DFT results

At the DFT-r2SCAN level, the point defect Cl_N (next to 1 Hf, 2 Mo and 3 Ti) in Hf3Ti2MoN6 (space group Pm) (16.7% Cl) shows a N(E) within ~0.4 eV of EF of 0.325 states/eV per atom.
At the DFT-r2SCAN level, the (100) facet of PdP2 (space group C2/c) (11.8 Å film) shows an average nearest-neighbor distance of 2.241 Å, a vertical distance between the film's topmost and bottommost nuclei of 8.956 Å and a closest atom–atom distance of 2.202 Å.
Measurements on YTaO4 (phase not stated) find a density of 7.5 g/cm³ (Nb-activated phosphor). According to DFT-PBEsol, YTaO4 (space group P21) has a unit cell dimension a of 5.134 Å, a cell parameter along the b axis of 5.180 Å, a c of 5.338 Å, a density ρ of 7.880 g/cm^3, an average nearest-neighbor distance of 2.036 Å and an interaxial angle β in the conventional cell of 97.61 degrees.
According to DFT-PBE, the (110) facet of CsCl-type HfCo (8.9 Å film) has a net magnetic moment μ of 0.01 μB/atom.
Experimentally, SnO (P4/nmm) has an electron affinity of 3.8 eV (printed film about 4 nm thick, UPS). At the DFT-PBEsol level, a 2D sheet of alpha-SnO (1 layer) shows a conduction band minimum below the vacuum level of 2.51 eV.
At the DFT-PBEsol level, the (100) facet of TiTaGe2Si2 (space group C2) (8.5 Å film) shows an E_surf of 1.91 J m-2.
According to DFT (LDA), the (11-20) facet of GaAlNP (space group P3m1) (3.5 Å film) has a VBM depth below vacuum of 5.68 eV.
According to DFT-PBE, B2 RhAl has a N(E) within ~0.2 eV of EF of 0.297 states/eV per atom and a ⟨vF⟩ of 5.407 10⁵ m/s.
According to DFT-PBEsol, the (010) facet of CoFe (space group P21/m) (11.8 Å film) has an average nearest-neighbor distance of 2.383 Å, a vertical distance between the film's topmost and bottommost nuclei of 9.922 Å and a closest atom–atom distance of 2.351 Å.
According to DFT-PBE, the point defect Va_Hf^{×} (site 2 of 2) in ordered Sn0.5Si0.5HfO4 (space group Imm2) (24-atom cell, from the pure elements) (remark: doubtful: it includes the strain energy of another functional's geometry) has a defect formation energy of 15.82 eV.
According to DFT-r2SCAN, the point defect Pt_Ni in CoNiSi4 (space group P4/mmm) (1 in 4) has a N(E) within ~0.4 eV of EF of 0.178 states/eV per atom.
According to PBE+D3(BJ), a sheet of GeSb2S2Te2 (remark: doubtful) has a conduction band minimum below the vacuum level of 4.98 eV.
At the DFT-PBE level, the (010) facet of Fe4Ni (space group Fmmm) (6.0 Å film) shows a N(E) within ~0.2 eV of EF of 0.949 states/eV per atom, a near-EF spin polarization of -57.33 % and a largest atomic spin magnetic moment of 2.858 μ_B.
As measured, Re (P63/mmc) has a volume of 14.71 Å³/atom (diffraction). According to DFT-PBEsol, hexagonal close-packed Re has an atomic volume of 14.6 A^3/atom.
According to optB88-vdW, WMoS2Se2 (space group Cm) (remark: doubtful) has a CBM effective mass of 0.72 m₀.
In the lab, the (001) surface of Nb (Im-3m) shows a work function of 4.02 eV (bcc, single crystal, (001) face). According to DFT-r2SCAN, the (001) facet of Nb (space group Im-3m) (6.6 Å film) has a work function Φ of 3.61 eV.